[r²SCAN+D3(BJ)] TiMo2S2Se4 (space group P3m1): reflectance at 589 nm = 38.08 %, refractive index at 589 nm = 4.090, extinction coefficient at 589 nm = 0.716, refractive index at 193 nm = 1.303, extinction coefficient at 193 nm = 2.155
[DFT (r2SCAN)] Ba2Mg6SnSi2 (space group Cm): mean distance from the Sn site to its 5 nearest neighbours = 2.923 Å
[DFT (LDA)] AlKO4Si (space group I-4): volume = 14.8 Å³ per atom [experiment: AlKO4Si (P63): volume 14.35 Å³/atom (diffraction)]
[DFT (PBEsol)] Cs3FH2 (space group Immm): formation energy = -1.02 eV per atom